Simulation summary

Calculations on Rh3Co4Ti (Pmm2, No. 25) with PBEsol yield an atomic volume of 12.1 Å³ per atom. With PBEsol, we obtain for double perovskite Ba2UZnO6 (remark: doubtful) a hole effective mass (harmonic mean over directions) of 1.310 mₑ. With PBEsol+D3, we obtain for In2Se3S2 (Cm, No. 8) a CBM effective mass of 0.24 mₑ. Calculations on CoPt3Cu4 (C2/m, No. 12) with HSE06 yield an electronic DOS in a window of about ±0.2 eV centered on the Fermi energy of 0.289 states/eV per atom, a spin polarisation in the vicinity of the Fermi level of -11.18 % and a maximum atom-resolved spin moment of 2.373 μB. With r²SCAN, we obtain for Be8CoIrAl2 (P-4m2) (+1% uniaxial strain along [100]) a hole effective mass (harmonic mean over directions) of 0.291 mₑ, a strain energy Es of 1.068 meV/atom and a tension-positive uniaxial stress of 3.823 GPa. With r²SCAN, we obtain for MoP2 (Cmc2_1, No. 36) an electronic DOS in a window of about ±0.2 eV centered on the Fermi energy of 0.160 states/eV per atom. When CO2 (Pa-3) is measured, the volume is 14.82 Å³/atom (150 K, diffraction). Calculations on CO2 (P4_2/mnm, No. 136) with rVV10 (remark: doubtful: two programs disagree under rVV10) yield an atomic volume of 14.0 Å³ per atom. With r2SCAN+rVV10, we obtain for LuZn4 (I4/mmm, No. 139) an electronic DOS in a window of about ±0.2 eV centered on the Fermi energy of 0.224 states/eV per atom. As measured, unstrained BaTiO3 (P4mm) has an electron mass of 6.5 m_e. Calculations on cubic perovskite BaTiO3 (-2.4% (001) biaxial strain, out-of-plane dimension fixed) with PBEsol yield a CBM effective mass of 0.55 mₑ. Calculations on CsNa2VO4 (I-42m, No. 121) with HSE06 yield a computed E_gap of 5.26 eV. Calculations on Sc6In2CN (P4/mmm, No. 123) ([110], [001] shear strain component = +2.25%) with optPBE-vdW yield an electronic DOS in a window of about ±0.2 eV centered on the Fermi energy of 0.395 states/eV per atom. Calculations on Pd2CoNiSb8 (P-1, No. 2) (+1.5% (001) biaxial strain, out-of-plane dimension fixed) with PBEsol yield an electronic DOS in a window of about ±0.4 eV centered on the Fermi energy of 0.487 states/eV per atom, a strain energy Es of 7.143 meV/atom and an average in-plane normal stress (+ tensile, − compressive) of 3.374 GPa.